We ran r2SCAN shifted to the HSE06 gap on RbAg<sub>3</sub>Se<sub>2</sub> in C2/m and found that its calculated absorption onset relative to the band gap is 0.10 eV, its direct absorption onset at α = 10 μm⁻¹ is 2.15 eV, its α at 589 nm (direct transitions only) is 9.5 per μm and its ideal solar cell efficiency for a 0.5 μm thick absorber with direct absorption only is 24.7 %.

We ran r2SCAN on NbCoRuZn in F-43m (remark: metallic, and in good metals electrons carry most of the heat) and found that its Pugh's ratio B/G is 2.38, its longitudinal elastic wave velocity (v<sub>l</sub>) is 5.70 km s⁻¹, its transverse wave speed c<sub>T</sub> is 2.96 km s⁻¹, its mean acoustic wave velocity is 3.31 km s⁻¹, its Debye temperature (Θ<sub>D</sub>) is 412 K and its minimum lattice thermal conductivity κ<sub>min</sub> is 1.1 W/(m·K).

We ran r2SCAN+rVV10 on AgPtCl<sub>6</sub> in C2/c and found that its volume is 23.9 Å³ per atom.

When RhPSe in P21/c is calculated with r2SCAN, the heat of formation is -0.73 eV/atom.

When LaRu<sub>4</sub>B<sub>4</sub> in P4<sub>2</sub>/n is calculated with r2SCAN, the G-modulus is 105 GPa, the Young's modulus E is 273 GPa, the Poisson coefficient is 0.31, the volumetric mass density is 8.54 g cm⁻³, the B is 234 GPa and the Ranganathan–Ostoja-Starzewski anisotropy index is 0.18.

When Sr3Au4Sn2 in C2/m is calculated with r2SCAN, the D(E<sub>F</sub>) is 0.47 per eV per atom.

We ran r2SCAN on RuCu<sub>3</sub>Al<sub>4</sub> in P4/mmm and found that its B<sub>0</sub> is 156 GPa.

When Sc<sub>3</sub>Mo<sub>3</sub>Ru<sub>10</sub>B<sub>4</sub> in Amm2 is calculated with r2SCAN, the minimum ruthenium–boron bond distance d<sub>min</sub> is 2.18 angstrom, the minimum molybdenum–ruthenium bond distance d<sub>min</sub> is 2.57 angstrom, the minimum molybdenum–boron bond distance d<sub>min</sub> is 2.69 angstrom and the minimum scandium–boron bond distance d<sub>min</sub> is 2.69 angstrom.

When K3In2Bi2 in Immm is calculated with r2SCAN+rVV10, the main component V<sub>zz</sub> of the EFG tensor at In is 12.9 ×10²¹ V/m², the asymmetry parameter of the electric field gradient at In is 0.68, the absolute value of the nuclear quadrupole coupling constant of indium is 241 MHz, the position of the highest-frequency peak in the indium NQR spectrum is 38.6 MHz, the main component V<sub>zz</sub> of the EFG tensor at Bi is -38.1 ×10²¹ V/m² and the asymmetry parameter of the electric field gradient at Bi is 0.87.

We ran r2SCAN on Ti<sub>4</sub>Ru<sub>3</sub>Pt in Pmmm and found that its mean imaginary dielectric constant ε₂ due to interband transitions at wavelengths of 800 to 2500 nm is 31.

We ran r2SCAN on RbSrGaF<sub>6</sub> in P312 and found that its main component V<sub>zz</sub> of the EFG tensor at F is 8.37 ×10²¹ V/m² and its asymmetry parameter of the electric field gradient at F is 0.15.

When TiAtCl<sub>2</sub> in Amm2 is calculated with r2SCAN+U+rVV10, the minimum titanium–chlorine bond distance d<sub>min</sub> is 2.42 angstrom and the minimum titanium–astatine bond distance d<sub>min</sub> is 2.89 angstrom.

When C<sub>13</sub>H<sub>9</sub>BrN<sub>2</sub>O<sub>2</sub> in P2<sub>1</sub> is calculated with r2SCAN+rVV10, the DOS effective mass m<sub>d</sub>* of the conduction band is 5.4 mₑ, the conduction-band effective DOS at 300 K is 3.2e+20 cm⁻³, the energy offset of the second conduction band from the first is 0.00 eV, the hole effective mass is 8.4 mₑ, the valence-band density-of-states effective mass is 12 mₑ and the effective density of states for holes at T = 300 K is 1.1e+21 cm⁻³.

When Ti<sub>2</sub>V<sub>3</sub>Cr in R-3m is calculated with r2SCAN, the bare plasma frequency ω<sub>pl</sub> is 3.24 eV, the RMS Fermi velocity is 1.95 ×10⁵ m/s, the interconnect figure of merit ρλ is 11.4 ×10⁻¹⁶ Ω m², the lowest plasma frequency ω<sub>p</sub> is 3.14 eV, the maximum plasma frequency is 3.29 eV and the electrical resistivity times electron mean free path (ρ·λ) for transport along the best axis is 10.8 ×10⁻¹⁶ Ω m².

When Cs(NH<sub>3</sub>)OH in P2<sub>1</sub>/c is calculated with r2SCAN+rVV10, the mean Bader atomic volume of cesium is 33.7 Å^3, the mean Bader atomic volume of oxygen is 17.4 Å^3, the mean Bader atomic volume of nitrogen is 17.0 Å^3 and the mean Bader atomic volume of hydrogen is 2.6 Å^3.

When AuSn in P21/m is calculated with r2SCAN, the bulk resistivity times mean free path along the axis where the product is largest is 9.74 ×10⁻¹⁶ Ω m².

When Mn<sub>3</sub>ICl<sub>7</sub> in Cm is calculated with HSE06, the maximum absolute local magnetic moment on Mn (atomic-sphere integration) is 4.24 Bohr magnetons and the maximum absolute local magnetic moment on I (atomic-sphere integration) is 0.21 Bohr magnetons.

We ran r2SCAN on Ca(AsF<sub>6</sub>)(BF<sub>4</sub>) in Pnma and found that its 2p orbital population per F atom (occupied states) is 5.6 and its occupied F 2p band center relative to the valence band maximum is -2.07 eV.

We ran r2SCAN+rVV10 on Ba<sub>2</sub>SeF<sub>2</sub> in Fddd and found that its energy above the convex hull is 78 meV/atom, its cohesion energy is 5.20 eV/atom and its volumetric mass density is 5.02 g cm⁻³.

We ran r2SCAN on BaPt<sub>2</sub>Sn in Pnma and found that its Fermi-level DOS projected onto Ba 5d orbitals (per eV per Ba atom) is 0.41, its Fermi-level DOS projected onto Pt 5d orbitals (per eV per Pt atom) is 0.26, its Fermi-level DOS projected onto Sn 5s orbitals (per eV per Sn atom) is 0.067 and its Fermi-level DOS projected onto Sn 5p orbitals (per eV per Sn atom) is 0.61.

We ran r2SCAN on Ag<sub>3</sub>SnSb in P2<sub>1</sub>/m and found that its bare plasma frequency ω<sub>pl</sub> is 5.44 eV, its RMS Fermi velocity is 8.36 ×10⁵ m/s, its interconnect figure of merit ρλ is 14.7 ×10⁻¹⁶ Ω m², its lowest plasma frequency ω<sub>p</sub> is 4.89 eV, its maximum plasma frequency is 5.98 eV and its electrical resistivity times electron mean free path (ρ·λ) for transport along the best axis is 12.3 ×10⁻¹⁶ Ω m².

When C13H9ClCu2N4 in P-1 is calculated with r2SCAN+rVV10, the minimum carbon–hydrogen bond distance d<sub>min</sub> is 1.08 angstrom, the minimum carbon–nitrogen bond distance d<sub>min</sub> is 1.35 angstrom, the shortest N–N distance is 1.35 angstrom, the shortest C–C distance is 1.38 angstrom, the minimum copper–nitrogen bond distance d<sub>min</sub> is 1.89 angstrom and the minimum copper–chlorine bond distance d<sub>min</sub> is 2.33 angstrom.

We ran r2SCAN+SOC on LiBa<sub>2</sub>CuH<sub>6</sub> in Fm-3m and found that its spin splitting of the valence band is 0.00 meV, its spin-splitting coefficient α<sub>VB</sub> is 0.00 eV Å, its energy separation of the spin-split conduction bands is 0.00 meV and its k-linear conduction-band spin-splitting coefficient is 0.00 eV Å.

When LiPb<sub>2</sub>YTe<sub>4</sub> in P2/m is calculated with r2SCAN+rVV10, the main component V<sub>zz</sub> of the EFG tensor at Li is 0.024 ×10²¹ V/m², the asymmetry parameter of the electric field gradient at Li is 0.10, the absolute value of the nuclear quadrupole coupling constant of lithium is 0.023 MHz, the position of the highest-frequency peak in the lithium NQR spectrum is 0.012 MHz, the main component V<sub>zz</sub> of the EFG tensor at Y is -2.91 ×10²¹ V/m² and the asymmetry parameter of the electric field gradient at Y is 0.08.

When ordered Ba<sub>0.75</sub>Ca<sub>0.25</sub> in P4/mmm is calculated with r2SCAN, the average Bader charge of Ba is 0.30 e and the average Bader charge of Ca is -0.91 e.

We ran r2SCAN+U shifted to the HSE06 gap on BaYCo<sub>4</sub>O<sub>7</sub> in Cmc2<sub>1</sub> and found that its refractive index in the long-wavelength limit is 2.05, its high-frequency dielectric constant is 4.21, its refractive index at 589 nm is 2.24, its long-wavelength birefringence is 0.047, its birefringence at 589 nm is 0.067 and its direct absorption onset at α = 1 μm⁻¹ is 2.19 eV.

We ran r2SCAN on YFeNiP<sub>2</sub> in I-4m2 and found that its 11 component of the elastic stiffness tensor in Voigt notation is 284 GPa, its 12 component of the elastic stiffness tensor in Voigt notation is 65.9 GPa, its 13 component of the elastic stiffness tensor in Voigt notation is 90.2 GPa, its 33 component of the elastic stiffness tensor in Voigt notation is 221 GPa, its 44 component of the elastic stiffness tensor in Voigt notation is 113 GPa and its 66 component of the elastic stiffness tensor in Voigt notation is 93.2 GPa.

We ran r2SCAN+rVV10 on (NH<sub>4</sub>)<sub>2</sub>S in Fm-3m and found that its calculated smallest valence-to-conduction band separation at the same k-point is 4.13 eV.

When K6Pb2O5 in P-1 is calculated with r2SCAN shifted to the HSE06 gap, the refractive index n at 25° from [100] (λ = 589 nm) is 1.95, the index of refraction at 31° to the b-axis for a wavelength of 589 nm is 2.00 and the refractive index (589 nm, 29° from c) is 2.02.

When chalcopyrite AgGaSe<sub>2</sub> is calculated with r2SCAN, the r²SCAN bandgap excluding SOC is 0.88 eV. In the lab, it shows a band gap of 1.83 eV.

We ran r2SCAN+U on KV(SO<sub>4</sub>)<sub>2</sub> in C2/m and found that its B<sub>0</sub> is 39 GPa.

When ScCoRu<sub>2</sub>C in P4/mmm is calculated with r2SCAN, the volume is 12.6 Å³ per atom.